First-principles data

TbPtAs in #216 by PBEsol => total magnetic moment per atom 2.00 μB/atom
Fe2Co in #164, +2.4% biaxial strain in the (0001) plane by PBEsol => total magnetic moment per atom 2.30 μB/atom
FeF3 in Pm-3m, spins up-down-up-down by OFR2 => total magnetic moment per atom 0.00 μB/atom
SrCaCoMoO6 in P42/m by HSE06 => total magnetic moment per atom 0.30 μB/atom
D022 VPt3 in #139 by r²SCAN-L => total magnetic moment per atom 0.21 μB/atom [lab value: saturation moment per atom 0.025 μB (4.2 K, high-field magnetization to 150 kOe)]
cubic perovskite TlNiF3 in Pm-3m, -2% biaxial strain in the (110) plane by r²SCAN+rVV10 => total magnetic moment per atom 0.00 μB/atom [lab value: unstrained TlNiF3 (6H, P63/mmc): saturation moment per atom 0.084 μB (77 K)]
Mn4Pt5 in #139 by LDA => total magnetic moment per atom 1.65 μB/atom
In4Co in Ibam, on the lattice of Mg4Co by HSE12 (remark: doubtful) => total magnetic moment per atom 0.30 μB/atom
MnPd5 in #38, -1.5% uniaxial strain along [100] by PBEsol => total magnetic moment per atom 0.00 μB/atom
TiCo5Al4 in #123, +3% uniaxial strain along [110] by OFR2 => total magnetic moment per atom 0.09 μB/atom
Fe3PtO in #221, spins parallel by PBEsol => total magnetic moment per atom 1.57 μB/atom
Ti3CoS6 in #146, R3 order with 50% unlike pairs by PBEsol => total magnetic moment per atom 0.08 μB/atom [lab value: Ti3CoS6 (phase not stated): saturation moment per atom 0.05 μB (saturation moment, per intercalated metal atom)]
CaRhCoP2 in #119, +0.75% biaxial strain in the (100) plane by N12 => total magnetic moment per atom 0.12 μB/atom
BaMn2Al2 in I4/mmm by r2SCAN => total magnetic moment per atom 0.00 μB/atom
InSnCrCl6 in P3 by HSE06 => total magnetic moment per atom 0.33 μB/atom
MnCu4Al5 in #123, on the lattice of MnCu4Zn5 by MS-PBEl => total magnetic moment per atom 0.26 μB/atom
LiCu2F4 in Fd-3m, on the lattice of LiAg2F4 by r2SCAN => total magnetic moment per atom 0.14 μB/atom
TiTaFeCo in #216 by r²SCAN+SOC => total magnetic moment per atom 0.47 μB/atom
CrPtPdNi in #10 by r²SCAN+rVV10 (remark: not the ground state) => total magnetic moment per atom 1.11 μB/atom
Sr2RuRhO6 in #148 by r2SCAN => total magnetic moment per atom 0.30 μB/atom
SmNiRuGe2 in I-4m2 by PBEsol+U+SOC => total magnetic moment per atom 1.11 μB/atom
Co9B2Ge4 in #121, +1.5% uniaxial strain along [001] by PBEsol => total magnetic moment per atom 0.30 μB/atom
Hf4NbMoSe6Te6 in #1 by MS0 => total magnetic moment per atom 0.07 μB/atom
Sc3CrN4 in P2/c, on the lattice of Sc3MoN4 by r2SCAN => total magnetic moment per atom 0.37 μB/atom
Li5MnPt6 in #71, on the lattice of Mg5MnPt6 by HSE12 => total magnetic moment per atom 0.39 μB/atom
Ti2Mo5Co in Pmmm by r2SCAN => total magnetic moment per atom 0.15 μB/atom
MnPt7Si2 in I4/mmm, -2% uniaxial strain along [001] by PBEsol => total magnetic moment per atom 0.42 μB/atom
TlFeF6 in #148 by r2SCAN => total magnetic moment per atom 0.62 μB/atom
C10H14FeN4O12 in #2, at 2 GPa by PBEsol+SOC => total magnetic moment per atom 0.10 μB/atom
Cr2S3 (chromic sulfide) in #167 by HSE06 => total magnetic moment per atom 0.00 μB/atom
NbVS2Se2 in P-3m1 by rVV10 => total magnetic moment per atom 0.14 μB/atom
ordered PuAs0.75P0.25 in #221 by HSE06 => total magnetic moment per atom 2.49 μB/atom